Simulation summary

Task: estimate the r2SCAN result for PdPtCuIn (Pmmm).
Answer: mean interband ε2 from 800 to 2500 nm 46

Q: What does HSE06 give for Mo2O2(PO4)(P2O7) (P21/c)?
A: The calculated band gap is 0.99 eV.

Task: estimate the r2SCAN result for LiPmS2 (R-3m).
Answer: distance to the next valence band 0.16 eV

Task: estimate the r²SCAN+rVV10 result for antimony-121 Mössbauer spectra of CsNa2Sb (Pmmn).
Answer: isomer shift against InSb (Sb) 1.00 mm/s, quadrupole coupling (Sb) -2.48 mm/s, field gradient Vzz (Sb) 5.65 ×10²¹ V/m² and field gradient's asymmetry (Sb) 0.08

Task: estimate the r²SCAN+rVV10 result for AsISrZn (R-3m).
Answer: hole mass (in the ab plane) 0.54 m_e and hole mass (along c) 50 m_e

Task: estimate the r2SCAN result for CuAuF4 (I4/mcm).
Answer: plasma frequency 0.85 eV, rms Fermi velocity 1.10 ×10⁵ m/s, resistivity times mean free path 92.3 ×10⁻¹⁶ Ω m², lowest plasma frequency 0.62 eV, highest plasma frequency 1.19 eV and resistivity times mean free path along best axis 48.1 ×10⁻¹⁶ Ω m²

Q: What does r²SCAN+rVV10 give for BaGeS3 (P2_1/c)?
A: The bulk over shear modulus is 2.19, the longitudinal sound speed is 3.60 km/s, the transverse sound speed is 1.92 km/s, the mean sound speed is 2.14 km/s, the Debye temperature is 214 K and the minimum lattice thermal conductivity is 0.47 W/(m K).

Q: What does r2SCAN give for Ga2InZn (P2_1/m)?
A: The interband ε2 (0.5 eV) is 138, the interband ε2 (0.75 eV) is 103, the interband ε2 (1 eV) is 81, the interband ε2 (1.25 eV) is 68, the interband ε2 (1.5 eV) is 46 and the interband ε2 (2 eV) is 26.

Q: What does r2SCAN give for BaMg2Zn2 (I4/mmm)?
A: The elastic constant (C11) is 42.8 GPa, the elastic constant (C12) is 32.0 GPa, the elastic constant (C13) is 29.1 GPa, the elastic constant (C33) is 51.7 GPa, the elastic constant (C44) is 25.8 GPa and the elastic constant (C66) is 15.4 GPa.

Task: estimate the r2SCAN result for BaLi2O7V2 (R32).
Answer: hole mass (in the ab plane) 9.3 m_e and hole mass (along c) 5.8 m_e

Q: What does r2SCAN give for AlLaMg11 (C2/m)?
A: The field gradient Vzz (La) is 2.94 ×10²¹ V/m², the field gradient's asymmetry (La) is 0.22, the quadrupole coupling size (La) is 14.6 MHz, the highest NQR line (La) is 3.12 MHz, the field gradient Vzz (Al) is -0.74 ×10²¹ V/m² and the field gradient's asymmetry (Al) is 0.54.

Q: What does r²SCAN+U give for cubic lanthanum manganese oxide?
A: The plasma frequency is 3.43 eV, the rms Fermi velocity is 7.31 ×10⁵ m/s, the resistivity times mean free path is 32.5 ×10⁻¹⁶ Ω m² and the spin polarisation of current is 100 %.

Q: What does r²SCAN+U give for RbU(SO4)2 (P63/mmc)?
A: The volume is 14.4 Å³ per atom.
In experiments on RbU(SO4)2 (P63/mmc), the volume is 14.59 Å³/atom (296 K, diffraction).

Task: estimate the r2SCAN result for CPbSc3 (Pm-3m).
Answer: bulk modulus 104 GPa

Task: estimate the r2SCAN result for B2GdRu2 (Fddd).
Answer: elastic constant (C44) 43.2 GPa, elastic constant (C55) 44.1 GPa and elastic constant (C66) 92.9 GPa

Q: What does r2SCAN give for AcCFN2 (P2_1/m)?
A: The nearest neighbours (C–N) is 1.23 Å and the nearest neighbours (Ac–F) is 2.50 Å.